crystal  space group  system  observed  functional  remark  result
N$_2$TaZr  P$\bar{6}$, no. 174  -  -  PBE  doubtful  density of states within about 0.4 eV of the Fermi level 0.405 states/eV per atom
Co$_2$Fe  C2/m, no. 12  -  -  PBEsol  -  shortest distance from Co to its first shell of neighbours 2.402 Å; longest distance from Co to its first shell of neighbours 2.525 Å
fluorite-type cobalt disilicide  -  ε$_{biax}$ = +2.4% in the (001) plane  unstrained CoSi2 (Fm-3m): volume = 12.87 Å³/atom (diffraction)  r²SCAN  -  volume 12.8 Å³/atom
CdCl2-type nickelous iodide  R$\bar{3}$m, no. 166  -  -  vdW-DF-C09  not the ground state; without LO-TO splitting  highest zone-center phonon frequency 178 cm-1
rock-salt AgCl  Fm-3m  started as P21/m  -  PBEsol  -  energy relative to the rocksalt structure 0.02 meV/atom
hexagonal WC  P-6m2  on the lattice of WN  -  CHGNet 0.3.0 (machine-learned potential)  without LO-TO splitting  highest zone-center phonon frequency 399 cm-1
WAl4  I4/m  -  -  SCAN  -  density of states within about 0.2 eV of the Fermi level 0.503 states/eV per atom
Al$_4$InP$_5$  R3m, no. 160  under uniaxial strain of -3% in the [0001] direction, other dimensions fixed  -  PBE  -  calculated smallest direct gap 1.890 eV
yttrium orthoniobate  P$\bar{4}$m2, no. 115  -  YNbO4 (C2/c): band gap = 4.4 eV (transmittance)  SCAN  -  calculated smallest direct gap 2.627 eV
PbSSnTe  R3m, no. 160  -  -  PBEsol  -  calculated band gap 0.38 eV
SeTeW  P$\bar{6}$m2, no. 187  -  -  PBE+D3(BJ)  -  calculated band gap 0.25 eV
Ge$_2$Ni$_3$Pt$_5$Si$_6$  Pm, no. 6  uniaxial strain ∥ [100]: +0.75%  -  PBE  -  longest distance from Ge to its first shell of neighbours 2.873 Å; mean transverse strain -0.236 %
GST-124  R3m, no. 160  ε$_{biax}$ = +3% in the (0001) plane  -  HSE06  doubtful: the step to a band edge, which was taken from another method's bands, may not hold here  calculated band gap 0.35 eV
MgO$_2$Zn  R$\bar{3}$m, no. 166  uniaxial strain ∥ [11$\bar{2}$0]: -0.5%  MgO2Zn (alloy, P63mc): band gap = 4.5 eV (film)  HSE06+D3(BJ)  -  calculated smallest direct gap 4.046 eV
Co$_3$Fe$_2$Pd$_3$  Fmmm, no. 69  -  -  PBEsol  -  density 10.17 g/cm³; mean distance to the nearest neighbour 2.591 Å; lattice constant a 7.304 Å; lattice constant b 7.355 Å; lattice constant c 7.388 Å; mean distance from the Pd site to its 12 nearest neighbours 2.598 Å
CsCl-type caesium iodide  Pm$\bar{3}$m, no. 221  -  a = 4.56 Å (CsCl type), density = 4.51 g/cm³ (298 K, unactivated)  PBE  -  lattice constant a 4.664 Å; density 4.251 g/cm³; mean distance to the nearest neighbour 4.040 Å